We ran AM05 on GeBiO2I (space group I4mm) and found that its average volume per atom is 20.3 Å³ per atom. When K₃Au₃P₂ (potassium gold phosphide) (space group R3̄m, #166) is calculated with PBEsol (remark: doubtful), the average high-frequency dielectric constant is 9.111 and the directionally averaged long-wavelength refractive index is 3.018. We ran SG4 on MgS (magnesium sulphide) (space group R3m, #160) (remark: without LO-TO splitting) and found that its highest Γ-point phonon frequency is 371 cm-1. When MgS (Fm-3m) is measured, the highest zone-centre phonon is 240 cm⁻¹ (infrared spectroscopy). When AsNS₂F₆ (space group C2/m, #12) (at 1.5 GPa) is calculated with HSE06+D3(BJ), the average volume per atom is 14.8 Å³ per atom. We ran PET-MAD-S 1.6 (machine-learned potential) on Pb₅ZnSe₆ (lead zinc selenide) (space group C2/m, #12) and found that its average volume per atom is 27.9 Å³ per atom. We ran r2SCAN on SrAg₂GaGe (strontium silver gallium germanide) (space group Imm2, #44) and found that its near-Fermi-level density of states (DOS, window half-width ≈ 0.2 eV) is 0.355 states/eV per atom, its direction-averaged Drude plasma frequency is 4.659 eV and its directionally averaged resistivity–mean free path product is 17.74 10⁻¹⁶ Ω m². We ran LAK on cubic BaFeO₃ (+2.4% biaxial strain in the (111) plane, other dimensions held) and found that its net magnetization is 0.84 μB/atom. Experiment gives unstrained BaFeO3 (cubic perovskite, Pm-3m) a saturation moment per atom of 0.7 μB (powder, in a saturating field, magnetisation). We ran RPA@r2SCAN on the Pt-Al compound Pt₅Al (space group P6̄2m, #189) and found that its formation energy from the elements is -0.39 eV/atom.